Calculated properties

Sb2Se3 in Pnma, sheet, 1 layer; PBE+D3; ionisation energy: 5.36 eV [measured: Sb2Se3 (orthorhombic, Pbnm setting, Pnma): ionisation energy = 5.13 eV ((100) face, XPS valence band edge and secondary electron cut-off)]
(11-20) As3 B1 Ga2 surface in #156, 3.9-Å-thick slab; DFT-PBEsol; ionisation energy: 5.41 eV
(010) Ga1 In1 N2 surface in #26, 17.5-Å-thick slab; PBE+D3; ionisation energy: 5.12 eV
(010) Ge1 Sc2 Se1 Te3 surface in #44, 8.8-Å-thick slab; DFT-HSE06; ionisation energy: 4.96 eV